First-principles data

Fe7Co5Ni2 (Cmmm, #65) by GGA-PBE -> DOS near EF (about ±0.4 eV) 0.944 states/eV per atom, degree of spin polarisation around EF -67.41 %, max. atomic spin moment ms 2.809 μ_B
WMoN2 (P63/mmc), S substituting for N, 1 in 16 by r²SCAN -> DOS near EF (about ±0.4 eV) 0.417 states/eV per atom
ZrReSi (P31m, #157), Hf_Zr, 1 in every 9 substituted by GGA-PBEsol -> DOS near EF (about ±0.4 eV) 0.266 states/eV per atom
CsMn2P2 (I4/mmm, #139) by GGA-PBE -> DOS near EF (about ±0.4 eV) 0.656 states/eV per atom, degree of spin polarisation around EF -60.72 %, max. atomic spin moment ms 1.716 μ_B [experimental value: ordered moment 2.94 μB (for Mn, 3.5 K, neutron powder diffraction)]